Calculated properties

## Ca1 Cl6 Ge1 Na2 (R3, No. 146), P = 1 GPa
PBEsol results
total (electronic + ionic) dielectric constant: 11

## Br2 Li4 O1 (I4/mmm, No. 139), uniaxial strain ε = +1.5% along [110]
PBEsol results
calculated E_gap: 4.5 eV

## Ag2 Au1 Y3 (P-3m1, No. 164)
PET-OMAD-S (machine-learned potential) results
V/N: 23 Å3/atom

## 1:2 ordered perovskite Ba3MgTa2O9
r2SCANh results
calculated min. direct gap: 4.929 eV

## Sr3Ca5As4 (C2), +3.38% shear strain between [010] and [001]
PBEsol results
remark: without LO-TO splitting
highest optical phonon frequency at Γ: 218 cm^-1

## Ag2 Au1 Mg3 Pd6 (C2/m, No. 12)
r2SCAN results
DOS near EF (about ±0.4 eV): 0.324 states/eV per atom

## Co3 Ir1 Sb4 Te4 (R3, No. 146)
HSE06 results
density: 9.195 g/cm³
⟨dNN⟩: 2.577 Å
cell parameter a: 8.885 Å
lattice parameter c: 10.83 Å
average distance between Ir and its 6 nearest neighbours: 2.644 Å
average distance between Co and its 6 nearest neighbours: 2.578 Å

## CsYHgF6 (P312), +2% uniaxial strain along [0001], other dimensions held
r2SCAN results
ΔE vs. the undeformed cell: 0.533 meV/atom
applied uniaxial stress (σ > 0 for tension): 0.375 GPa

## As1 N2 Sb1 V4 (P-6m2, No. 187)
mBEEF results
formation energy from the elements: -0.7 eV atom⁻¹

## Ga1 Mg1 Y1 Zn2 (I-4m2, No. 119)
MACE-MPA-0 (machine-learned potential) results
formation energy from the elements: -0.3 eV atom⁻¹

## PbSi2Ge3 (Imm2)
r2SCAN results
remark: without LO-TO splitting
highest optical phonon frequency at Γ: 398 cm^-1

## ordered Sb2S1.5Se0.5Te (R3m, No. 160), +3.6% shear, axes [11-20] and [1-100]
rVV10 results
lowest optical-branch frequency at the BZ center (negative for an imaginary mode): 14.39 cm^-1

## ordered PbS0.4Se0.6 (I4/mmm, No. 139)
rev-vdW-DF2 results
remark: without LO-TO splitting
highest optical phonon frequency at Γ: 185 cm^-1

## Al2CO (P-4m2)
PBEsol results
directional harmonic mean hole mass ⟨1/mh*⟩⁻¹: 0.690 m_e
GH: 92.28 GPa
Young's modulus (Voigt–Reuss–Hill average): 231.1 GPa
elastic constant C11: 325.7 GPa
elastic constant C12: 80.49 GPa

## TaAu2 (I4/mmm)
HSE06 results
DOS near EF (about ±0.2 eV): 0.481 states/eV per atom
Fermi velocity averaged over the Fermi surface: 5.098 10⁵ m/s

## Ag1 S1 Se1 Y1 (P3m1, No. 156), (0001)-plane biaxial strain: -0.5%
PBEsol results
lowest optical-branch frequency at the BZ center (negative for an imaginary mode): 15.53 cm^-1
average electronic part of the relative permittivity: 8.118
polarization-averaged long-wavelength refractive index: 2.849
birefringence (ne − no): -0.035

## Al1 Sr4 Zn1 (P4/mmm, No. 123)
r2SCAN results
room-temperature resistivity: 43 μΩ·cm

## Ca2AgInSe4 (I-42m)
r2SCAN results
remark: doubtful
average lattice thermal conductivity at 300 K: 0.805 W/(m·K)
κL perpendicular to c at 300 K: 0.897 W/(m·K)
κL,c(300 K): 0.621 W/(m·K)
isotopically pure lattice thermal conductivity κ_pure at 300 K, averaged over x, y and z: 0.808 W/(m·K)

## Be1 O4 S1 (I-4, No. 82), P = 1.5 GPa
PBEsol results
lowest optical-branch frequency at the BZ center (negative for an imaginary mode): 184.7 cm^-1
average lattice thermal conductivity at 300 K: 17.80 W/(m·K)
κL perpendicular to c at 300 K: 18.48 W/(m·K)
κL,c(300 K): 16.45 W/(m·K)
isotopically pure lattice thermal conductivity κ_pure at 300 K, averaged over x, y and z: 17.84 W/(m·K)

## Mn2 Os1 Sn1 (F-43m, No. 216), at the lattice parameters of Mn2FeSn
PBEsol results
remark: doubtful
calculated E_gap: 0.0 eV

## Hf1 Nb2 Si6 (C222, No. 21)
HSE06 results
formation energy from the elements: -0.6 eV atom⁻¹

## ordered Mo0.5W0.5Ge2 (Cmmm, No. 65)
PET-OMat-S (machine-learned potential) results
remark: without LO-TO splitting
highest optical phonon frequency at Γ: 249 cm^-1

## wurtzite CdTe (P63mc)
PBEsol+D3(BJ) results
calculated E_gap: 0.9 eV
experimental value: CdTe (P63mc): band gap = 1.47 eV (film, UV-Vis absorption)

## Ca1 Ge1 S2 (Pm, No. 6)
PBEsol on HSE06 bands + spin-orbit coupling results
orientation-averaged electron mobility at 300 K: 147.5 cm2/V·s
hole mobility μh at 300 K (averaged over directions): 217.9 cm2/V·s

## KPdO6Br (P312)
SevenNet-0+D3(BJ) (machine-learned potential) results
GH: 23.06 GPa
Young's modulus (Voigt–Reuss–Hill average): 59.88 GPa
elastic constant C11: 133.5 GPa
elastic constant C12: 73.18 GPa
elastic constant C13: 18.79 GPa
elastic constant C33: 46.28 GPa

## Ca1 In1 O1 Sr2 (P4/mmm, No. 123)
PBEsol results
ρλ product along [001]: 15.80 10⁻¹⁶ Ω m²
Poisson's ratio νH in the Hill approximation: 0.224
speed of sound (longitudinal, polycrystalline): 4.371 km/s
transverse sound velocity vt of the polycrystalline aggregate: 2.606 km/s
elastic Debye temperature θD: 291.0 K

## Ag1 As2 In3 S2 (P-4m2, No. 115)
HSE06 results
remark: without LO-TO splitting
highest optical phonon frequency at Γ: 292 cm^-1

## Ti2TaCu3 (P2/m), on the lattice of Ti2TaAl3
HSE12+SOC results
DOS near EF (about ±0.2 eV): 0.753 states/eV per atom

## Cu1 Rh1 Zr4 (Cmmm, No. 65)
HSE03+SOC results
DOS near EF (about ±0.2 eV): 0.479 states/eV per atom

## CuPt-ordered GaAlAs2 (R3m), at 2 GPa
WC results
V/N: 23 Å3/atom

## L12 NbCo3 (Pm-3m)
LDA results
DOS near EF (about ±0.2 eV): 1.037 states/eV per atom
Fermi velocity averaged over the Fermi surface: 2.607 10⁵ m/s

## Nb3Au2 (I4/mmm), -1.2% biaxial strain in the (001) plane
HSE06 results
calculated E_gap: 0.0 eV